Calculated properties

Within HSE06, BaPo₃SSr₅Te₂ [Cm, No. 8] is found to have a mean distance from the Po site to its 6 nearest neighbours of 3.422 Å. AlCGaY₂ [P4/mmm, No. 123] was studied in PET-OMat-S (machine-learned potential), where its formation energy equals -0.48 eV per atom. Within r2SCAN, InPd [R3̄m, No. 166] is found to have a density of states within about 0.2 eV of the Fermi level of 0.380 states/eV per atom, a mean Fermi velocity of 8.636 10⁵ m/s, a Drude plasma energy (mean over directions) of 7.179 eV, a Drude plasma energy (in the basal plane) of 6.437 eV, a Drude plasma energy (along c) of 8.470 eV and a resistivity times mean free path, ρλ (mean over directions) of 10.01 10⁻¹⁶ Ω m². Within LDA, AuLiTlY [F4̄3m, No. 216] is found to have a formation energy of -0.65 eV per atom. Within rSCAN, SrAuAg [P-6m2] is found to have a density of states within about 0.2 eV of the Fermi level of 0.328 states/eV per atom and a mean Fermi velocity of 7.679 10⁵ m/s. Within PBEsol, calcium metaniobate [C2/m, No. 12] (biaxial ε∥ = -1%, (001) plane) is found to have a volume of 13.5 Å³ per atom. In experiments on unstrained CaNb2O6 (Pbcn), the volume is 12.41 Å³/atom (diffraction). Within HSE06, GeMg₂Mn₂Si [Imma, No. 74] (remark: not the ground state) is found to have a density of states within about 0.4 eV of the Fermi level of 0.276 states/eV per atom, a spin polarisation near the Fermi level of -16.77 %, a highest zone-centre vibration of the computed cell of 314.8 cm⁻¹, a largest spin moment on one atom of 4.191 μB and an energy of mixing from MgMnSi and MgMnGe in the P4/nmm structure of 1.319 meV/atom. Ni₅Ta [P6̄2m, No. 189] (under uniaxial strain of -3% in the [0001] direction) was studied in EAM (force field) (remark: without LO-TO splitting), where its highest zone-center phonon equals 327 cm⁻¹. Ca₂GeSe₄Sn [P2/m, No. 10] (biaxial ε∥ = -2.25%, (001) plane) was studied in PBEsol (remark: doubtful), where its static dielectric constant equals 41.8. Within PBEsol, CsRbLiAlH6 [P3m1] is found to have a formation energy of -0.32 eV per atom. Within PBEsol, MgS₂TeZn₂ [P3m1, No. 156] is found to have an elastic constant C13 of 37.16 GPa, an elastic constant C33 of 103.2 GPa, an elastic constant C44 of 20.29 GPa, a Poisson's ratio (Hill average) of 0.323, a longitudinal speed of sound in a polycrystal of 4.702 km/s and a transverse speed of sound in a polycrystal of 2.406 km/s. Within r2SCAN, CuInNi₂ [P4/mmm, No. 123] is found to have a density of states within about 0.2 eV of the Fermi level of 0.337 states/eV per atom, a mean Fermi velocity of 4.569 10⁵ m/s, a shear modulus (Hill average) of 69.80 GPa, a Young's modulus (Hill average) of 183.1 GPa, an elastic constant C11 of 228.8 GPa and an elastic constant C12 of 115.1 GPa. Within PET-MAD-S 1.6 (machine-learned potential), Ga₂NP [P3m1, No. 156] (remark: without LO-TO splitting) is found to have a highest zone-center phonon of 652 cm⁻¹. TaNbCo2Si2 [P-4m2] was studied in r2SCAN, where its static dielectric constant equals 29.5. GaIn₂NSb₂ [P3m1, No. 156] ((112̄0) biaxial strain, ε∥ = +3%, ε⊥ = 0) was studied in r2SCAN, where its Drude plasma energy (mean over directions) equals 1.897 eV, its resistivity times mean free path, ρλ (mean over directions) equals 74.60 10⁻¹⁶ Ω m², its energy relative to the unstrained cell equals 17.77 meV/atom and its mean in-plane stress, positive in tension equals 3.323 GPa. Bi2SO6 [Ccce] was studied in LDA, where its theoretical band gap equals 2.45 eV. Within HSE06, Al₃PtTiW [Amm2, No. 38] (under uniaxial strain of -1% in the [010] direction) is found to have a volume of 15.0 Å³ per atom. Within PBEsol, IrSi₃Ti₂ [P4/mmm, No. 123] is found to have a density of states within about 0.2 eV of the Fermi level of 0.510 states/eV per atom, an elastic constant C11 of 329.3 GPa, an elastic constant C12 of 75.44 GPa, an elastic constant C13 of 133.2 GPa, an elastic constant C33 of 286.4 GPa and an elastic constant C44 of 77.67 GPa. Within TPSS, β-tin (under uniaxial strain of -2.4% in the [100] direction) is found to have a volume of 27.6 Å³ per atom. When unstrained Sn (I41/amd) is measured, the volume is 27.05 Å³/atom (diffraction). niobium arsenide [I4₁md, No. 109] ((100) biaxial strain, ε∥ = +2.4%, ε⊥ = 0) was studied in TASK, where its theoretical band gap equals 0.00 eV. Experimentally, unstrained NbAs (I41md) has a band gap of 0 eV (a metal, no gap). Within optB88-vdW, In₃Mg₃Ni₂Zn [P6̄2m, No. 189] is found to have a volume of 17.9 Å³ per atom. Within r2SCAN, HLaSe₂ [P2₁/m, No. 11] is found to have a density of 4.900 g/cm³, a mean distance to the nearest neighbour of 2.230 Å, a lattice constant a of 5.847 Å, a lattice constant b of 4.625 Å, a lattice constant c of 7.892 Å and a β of the conventional cell of 108.9 °. Cl₄GaSeTa [C2, No. 5] (under uniaxial strain of -3% in the [100] direction) was studied in rVV10 (remark: without LO-TO splitting), where its highest zone-center phonon equals 347 cm⁻¹. Within PBEsol, Ga₅In₂Sb₇ [I4̄m2, No. 119] is found to have an elastic constant C44 of 33.06 GPa, a Poisson's ratio (Hill average) of 0.270, a Vickers hardness (empirical estimate) of 3.959 GPa, a longitudinal speed of sound in a polycrystal of 3.850 km/s, a transverse speed of sound in a polycrystal of 2.162 km/s and an elastic Debye temperature of 229.9 K.